Simulation summary

Crystal; Space group; System; Theory; V/N [A^3/atom]; observed
cubic perovskite RbMnF3; Pm-3m; +2% uniaxial strain along [110]; DFT-LDA; 14; -
beta-AuCd; -; +1% (110) biaxial strain; DFT (PBEsol); 18; unstrained AuCd (Pm-3m): volume 18.30 Å³/atom (diffraction)
Cu2SnS3; Cm; Cm order; DFT (PBE); 21; Cu2SnS3 (Cc): volume 20.06 Å³/atom (293 K, diffraction)
InScAl2O6; Imm2; -; SevenNet-l3i5 (machine-learned potential); 10; -
tetragonal ordered In0.5Al0.5Sb; #115; at p = 2 GPa; DFT (r2SCAN); 31; -
tetragonal SrSnPb2; #123; at p = 1 GPa; DFT (PBEsol); 29; -
trigonal ordered Ga1.5Al0.5NP; #156; -; PET-OMat-S (machine-learned potential); 16; -
tetragonal ScYN2; #123; -; PET-OMat-S (machine-learned potential); 13; -